Crystal & Space group & Method & Result & lab value \\
\hline
Ba2TaO3(BO3) & P21 & r2SCAN & incompressibility 99 GPa & - \\
HfPbCl6 & P-31c, trigonal & HSE06 & calculated band gap 4.36 eV & - \\
Zr2CS & R3m, rhombohedral & r2SCAN & volume 15.5 A^3/atom & Zr2CS (P63/mmc): volume = 15.12 Å³/atom (diffraction) \\
jimboite (Mn3B2O6) & - & r²SCAN+U & maximum altermagnetic splitting ΔE_max 0.18 eV; avg. altermagnetic splitting ΔE_avg 0.035 eV; E(lowest non-altermagnetic order) − E(lowest altermagnetic order) 0.3 meV per magnetic atom & - \\
Cr2SiO4 & Fddd & r2SCAN & volume 10.9 A^3/atom & volume = 10.89 Å³/atom (diffraction) \\
CuTmEuTe3 & Cmcm, orthorhombic & PBE & D_calc 7.36 g/cm3; E_compound − E_competing phases -5 meV per atom & - \\
Ga2OsCa6 & Immm, orthorhombic & r2SCAN & D_calc 3.65 g/cm3; cohesive energy 3.06 eV/atom; D(E_F) 0.66 per eV per atom & - \\
CdNa2S2 & P2_1/c, monoclinic & r²SCAN+rVV10 & magnetic moment 0.00 μ_B/atom & - \\
NbSiS2Br6 & P-1, triclinic & r²SCAN+D4 & volume 31.3 A^3/atom & - \\
Sn3PbO4 & P4/nmm, tetragonal & r2SCAN & valence-band-edge weight projected onto tin s orbitals 36 % & - \\
SrI2 & I4_1/amd, tetragonal & r²SCAN+rVV10 & volume 47.6 A^3/atom & SrI2 (Pbca): volume = 41.45 Å³/atom (diffraction) \\
HfSiO4 & P6_422, hexagonal & PBE & volume 13.2 A^3/atom & HfSiO4 (I41/amd): volume = 10.73 Å³/atom (diffraction) \\
Pd3MnLi4O8 & P2, monoclinic & a learned potential, on a structure that the potential relaxed and DFT didn't & volume after relaxation with a machine-learning interatomic potential instead of DFT 9.60 A^3/atom; MLIP formation energy (MLIP-relaxed structure, no DFT relaxation) -1.429 eV/atom; ΔE_MLIP vs. competing phases (MLIP-relaxed, not DFT-relaxed) 99 meV per atom & - \\
ErLaO3 & Pnma, orthorhombic & PBE & D_calc 7.74 g/cm3; E_compound − E_competing phases 26 meV per atom & - \\
Y3Al2 & P42/mnm & r2SCAN & D_calc 4.08 g/cm3; cohesive energy 4.29 eV/atom & Y3Al2 (phase not stated): density = 4.101 g/cm³ (X-ray density) \\
NiRb4O3 & Cc, monoclinic & r2SCAN & max. atomic moment 1.40 Bohr magnetons; μ_0M 0.13 T; energy of the lowest non-ferromagnetic order relative to the ferromagnetic state 0.0 meV per magnetic atom & - \\